zinc-blende AlP (space group F-43m) was studied in PET-OMat-S+D3(BJ) (machine-learned potential), where its Vickers hardness (empirical model) equals 7.196 GPa, its speed of sound (longitudinal, polycrystalline) equals 7.985 km s⁻¹, its transverse sound velocity vt of the polycrystalline aggregate equals 4.480 km s⁻¹ and its ΘD (elastic) equals 544.5 K. Experimentally, it has a Knoop hardness of 500 kgf/mm², or 4.9 GPa (zincblende, 300 K) and a Debye temperature of 687 K (300 K).
Within MACE-MPA-0 (machine-learned potential), cubic Ga4Sb3P (space group P-43m) is found to have a Vickers hardness (empirical model) of 4.232 GPa, a speed of sound (longitudinal, polycrystalline) of 4.203 km s⁻¹, a transverse sound velocity vt of the polycrystalline aggregate of 2.336 km s⁻¹ and a ΘD (elastic) of 257.3 K.
Within PBEsol, cubic SiGe7 (space group P-43m) is found to have a Vickers hardness (empirical model) of 7.537 GPa, a speed of sound (longitudinal, polycrystalline) of 5.309 km s⁻¹, a transverse sound velocity vt of the polycrystalline aggregate of 3.188 km s⁻¹ and a ΘD (elastic) of 370.9 K.
zinc-blende InSb (space group F-43m) was studied in PBE, where its Vickers hardness (empirical model) equals 2.963 GPa, its speed of sound (longitudinal, polycrystalline) equals 3.421 km s⁻¹, its transverse sound velocity vt of the polycrystalline aggregate equals 1.903 km s⁻¹ and its ΘD (elastic) equals 190.6 K. In experiments on it, the Knoop hardness is 223 kgf/mm² (zincblende, 300 K), the longitudinal speed of sound is 3.4 km/s, the transverse speed of sound is 1.91 km/s (293 K) and the Debye temperature is 206 K (calorimetric, limit T to 0 K).
Within GFN1-xTB (tight binding), cubic Ga4SbAs3 (space group P-43m) is found to have a Vickers hardness (empirical model) of 3.806 GPa, a speed of sound (longitudinal, polycrystalline) of 4.205 km s⁻¹, a transverse sound velocity vt of the polycrystalline aggregate of 2.219 km s⁻¹ and a ΘD (elastic) of 251.4 K.
Ge-I was studied in WC, where its Vickers hardness (empirical model) equals 6.963 GPa, its speed of sound (longitudinal, polycrystalline) equals 4.972 km s⁻¹, its transverse sound velocity vt of the polycrystalline aggregate equals 2.966 km s⁻¹ and its ΘD (elastic) equals 343.6 K. Experiment gives it a Knoop hardness of 7.65 GPa, a longitudinal speed of sound of 5400 m/s (low frequency), a transverse speed of sound of 3.207 km/s (cubic, 0 K) and a Debye temperature of 366 K (calorimetric, low-temperature limit).
luzonite-type In3GaAs4 (space group P-43m) was studied in PBE, where its Vickers hardness (empirical model) equals 4.120 GPa, its speed of sound (longitudinal, polycrystalline) equals 4.075 km s⁻¹, its transverse sound velocity vt of the polycrystalline aggregate equals 2.275 km s⁻¹ and its ΘD (elastic) equals 248.0 K.
Within PBEsol, zinc-blende GaSb is found to have a Vickers hardness (empirical model) of 4.576 GPa, a speed of sound (longitudinal, polycrystalline) of 4.047 km s⁻¹, a transverse sound velocity vt of the polycrystalline aggregate of 2.334 km s⁻¹ and a ΘD (elastic) of 252.3 K. In the lab, it shows a microindentation hardness of 4.48 GPa, a longitudinal speed of sound of 4.26 km/s (298 K), a transverse speed of sound of 2.52 km/s and a Debye temperature of 266 K.
spinel Ge3N4 was studied in PET-OMat-S (machine-learned potential), where its Vickers hardness (empirical model) equals 24.04 GPa, its speed of sound (longitudinal, polycrystalline) equals 8.152 km s⁻¹, its transverse sound velocity vt of the polycrystalline aggregate equals 5.008 km s⁻¹ and its ΘD (elastic) equals 757.8 K. Measurements on it find a Vickers hardness of 25 GPa (load 5 N).
Within GFN1-xTB (tight binding), c-Si is found to have a Vickers hardness (empirical model) of 7.072 GPa, a speed of sound (longitudinal, polycrystalline) of 8.309 km s⁻¹, a transverse sound velocity vt of the polycrystalline aggregate of 4.698 km s⁻¹ and a ΘD (elastic) of 555.4 K. As measured, Si (Fd-3m) has a Knoop hardness of 1150 kgf/mm² (cubic, 298 K), a longitudinal speed of sound of 9 km/s (cubic), a transverse speed of sound of 5.32 km/s (298 K, quasi-isotropic) and a Debye temperature of 650 K (diamond).
GeSi7 (space group P-43m) was studied in PET-OMat-S (machine-learned potential), where its Vickers hardness (empirical model) equals 8.887 GPa, its speed of sound (longitudinal, polycrystalline) equals 7.765 km s⁻¹, its transverse sound velocity vt of the polycrystalline aggregate equals 4.677 km s⁻¹ and its ΘD (elastic) equals 560.1 K.
3C-GaP was studied in MACE-MPA-0+D3(BJ) (machine-learned potential), where its Vickers hardness (empirical model) equals 5.956 GPa, its speed of sound (longitudinal, polycrystalline) equals 5.724 km s⁻¹, its transverse sound velocity vt of the polycrystalline aggregate equals 3.088 km s⁻¹ and its ΘD (elastic) equals 376.7 K. Experimentally, it has a Knoop hardness of 950 kgf/mm² (25 g load, orientation-dependent), a longitudinal speed of sound of 6.32 km/s (298 K), a transverse speed of sound of 3.75 km/s and a Debye temperature of 446 K (sphalerite).
zinc-blende BSb was studied in MACE-MPA-0+D3(BJ) (machine-learned potential), where its Vickers hardness (empirical model) equals 8.555 GPa, its speed of sound (longitudinal, polycrystalline) equals 5.981 km s⁻¹, its transverse sound velocity vt of the polycrystalline aggregate equals 3.066 km s⁻¹ and its ΘD (elastic) equals 388.2 K.
Within PW91, cubic Ge5C3 (space group P-43m) (remark: doubtful) is found to have a Vickers hardness (empirical model) of 12.27 GPa, a speed of sound (longitudinal, polycrystalline) of 6.211 km s⁻¹, a transverse sound velocity vt of the polycrystalline aggregate of 3.849 km s⁻¹ and a ΘD (elastic) of 511.1 K.
Within MACE-MPA-0 (machine-learned potential), cubic Sn5Si3 (space group P-43m) is found to have a Vickers hardness (empirical model) of 2.993 GPa, a speed of sound (longitudinal, polycrystalline) of 4.203 km s⁻¹, a transverse sound velocity vt of the polycrystalline aggregate of 2.024 km s⁻¹ and a ΘD (elastic) of 220.3 K.
cubic In4Sb3P (space group P-43m) was studied in LDA, where its Vickers hardness (empirical model) equals 3.521 GPa, its speed of sound (longitudinal, polycrystalline) equals 3.826 km s⁻¹, its transverse sound velocity vt of the polycrystalline aggregate equals 2.037 km s⁻¹ and its ΘD (elastic) equals 214.3 K.
SC16 GaAs (space group Pa-3) was studied in LDA (remark: doubtful: the k-mesh, or the interpolation on it, may be too coarse), where its Vickers hardness (empirical model) equals 4.366 GPa, its speed of sound (longitudinal, polycrystalline) equals 4.372 km s⁻¹, its transverse sound velocity vt of the polycrystalline aggregate equals 2.219 km s⁻¹ and its ΘD (elastic) equals 270.7 K. Experimentally, GaAs (F-43m) has a Knoop hardness of 7.35 GPa (Knoop microindentation), a longitudinal speed of sound of 5.24 km/s and a transverse speed of sound of 3.35 km/s (single crystal, 300 K, piezoelectrically active shear mode). Experimentally, GaAs (zincblende, F-43m) has a Debye temperature of 355 K.
Within GFN1-xTB (tight binding), diamond cubic Sn is found to have a Vickers hardness (empirical model) of 2.569 GPa, a speed of sound (longitudinal, polycrystalline) of 3.773 km s⁻¹, a transverse sound velocity vt of the polycrystalline aggregate of 1.724 km s⁻¹ and a ΘD (elastic) of 177.8 K. In experiments on Sn (Fd-3m), the Debye temperature is 210 K (gray). In experiments on Sn (I41/amd), the transverse speed of sound is 1.7 km/s (approximate). In experiments on Sn (bct, I41/amd), the Vickers hardness is 5 kgf/mm² (annealed). In experiments on Sn (phase not stated), the longitudinal speed of sound is 3.32 km/s (plate (bulk) velocity).
Within GFN1-xTB (tight binding), cubic Ga4P3N (space group P-43m) is found to have a Vickers hardness (empirical model) of 6.096 GPa, a speed of sound (longitudinal, polycrystalline) of 5.617 km s⁻¹, a transverse sound velocity vt of the polycrystalline aggregate of 3.183 km s⁻¹ and a ΘD (elastic) of 387.6 K.
zinc-blende InN was studied in PBEsol, where its Vickers hardness (empirical model) equals 7.966 GPa, its speed of sound (longitudinal, polycrystalline) equals 5.454 km s⁻¹, its transverse sound velocity vt of the polycrystalline aggregate equals 2.767 km s⁻¹ and its ΘD (elastic) equals 370.1 K. When InN (P63mc) is measured, the Debye temperature is 660 K (calorimetric, fit over narrow temperature range, heat capacity Debye fit). When InN (wurtzite, P63mc) is measured, the Knoop hardness is 11.18 GPa.
zinc-blende SnC (space group F-43m) was studied in SevenNet-l3i5 (machine-learned potential), where its Vickers hardness (empirical model) equals 9.972 GPa, its speed of sound (longitudinal, polycrystalline) equals 5.746 km s⁻¹, its transverse sound velocity vt of the polycrystalline aggregate equals 3.166 km s⁻¹ and its ΘD (elastic) equals 412.9 K.
Within PET-OMat-S (machine-learned potential), AlSb (space group F-43m) is found to have a Vickers hardness (empirical model) of 4.214 GPa, a speed of sound (longitudinal, polycrystalline) of 4.597 km s⁻¹, a transverse sound velocity vt of the polycrystalline aggregate of 2.613 km s⁻¹ and a ΘD (elastic) of 277.7 K. In experiments on it, the microindentation hardness is 400 kgf/mm² (sphalerite, 50 g load), the longitudinal speed of sound is 4.85 km/s (298 K), the transverse speed of sound is 2.84 km/s and the Debye temperature is 292 K (zincblende, 300 K).
zinc-blende InAs was studied in GFN1-xTB (tight binding), where its Vickers hardness (empirical model) equals 2.093 GPa, its speed of sound (longitudinal, polycrystalline) equals 3.549 km s⁻¹, its transverse sound velocity vt of the polycrystalline aggregate equals 1.574 km s⁻¹ and its ΘD (elastic) equals 173.8 K. Experimentally, it has a microindentation hardness of 330 kgf/mm², or 3.24 GPa (zinc blende, 20 g load, PMT-3 microhardness tester), a longitudinal speed of sound of 4.28 km/s, a transverse speed of sound of 2.35 km/s and a Debye temperature of 262 K (sphalerite, 0 K).
cubic BAs (space group F-43m) was studied in PET-OMAD-S (machine-learned potential), where its Vickers hardness (empirical model) equals 16.26 GPa, its speed of sound (longitudinal, polycrystalline) equals 7.289 km s⁻¹, its transverse sound velocity vt of the polycrystalline aggregate equals 4.543 km s⁻¹ and its ΘD (elastic) equals 623.8 K. In the lab, BAs (F-43m) shows a microindentation hardness of 19 GPa and a Debye temperature of 800 K (zincblende).